We ran r²SCAN+rVV10, against HSE06's band edges on H_i in GeI3Rb in Pna2_1, No. 33 and found that its Hi acceptor level above the VBM is 0.70 eV and its trap depth of the deepest defect level, relative to the nearest band edge is 0.70 eV.
We ran r²SCAN+rVV10 on elpasolite Cl6Cs2LaNa in Fm-3m, No. 225 and found that its volume per atom is 32 Å³ per atom.
We ran VASP (PBEsol with hybrid band edges) on zinc-doped InAs containing 47 mol% GaAs, with a dopant concentration of 10^16.1 cm⁻³, after growth in 10^−1 bar of hydrogen at 500 °C and anion share 0.2 followed by annealing at 400 °C and found that its log10 hole carrier concentration (cm-3) is 16.10, its acceptor transition level relative to the VBM is 0.0190 eV and its supersaturation expressed as a chemical potential difference is -0.703 eV.
We ran r²SCAN on InNiY2 in Cmcm, No. 63 and found that its volume per atom is 24 Å³ per atom.
When GaGeLaNi in Cmcm, No. 63 is calculated with LDA, the formation energy is -0.8 eV per atom.
When copper-doped ZnTe with a dopant concentration of 10^16.7 cm⁻³, grown at 700 °C and anion share 0.75 is calculated with our DFT code (r²SCAN) (remark: an upper limit), the common logarithm of the compensating charge per cubic centimetre is 12.
We ran the study of a defect (r²SCAN+rVV10, against HSE06's band edges, with one trapped carrier's self-interaction removed) on Zn_Al in chalcopyrite AlLiTe2 and found that its defect formation energy (DFE) with EF at the center of the band gap, under defect-favoring growth conditions is -0.01 eV.
When AcNi4Th in P4/nmm, No. 129 is calculated with r²SCAN, the density is 10.14 g/cc, the signed distance to the hull of all other phases (positive above) is 54 meV/atom, the atomisation energy per atom is 4.96 eV per atom and the density of states at the Fermi level is 0.42 per eV per atom.
When B2 RhSm (no spin) is calculated with PBE, the density is 9.80 g/cc and the density of states at the Fermi level is 0.63 per eV per atom.
When the La–ZnSe–InP(110) heterostructure with 3 atomic planes of ZnSe is calculated with our DFT code (r²SCAN), the n-type barrier height φBn is 0.314 eV.
When Os3Au/Ru(0001) under −1% strain at 300 °C and 10000 Pa is calculated with RPBE (remark: counted from water less hydrogen), the energy of O* is -0.13 eV.
When Ag2BaGe2 in I4/mmm, No. 139 is calculated with PBE, the volume per atom is 24 Å³ per atom. When it is measured, the volume is 22.42 Å³/atom (diffraction).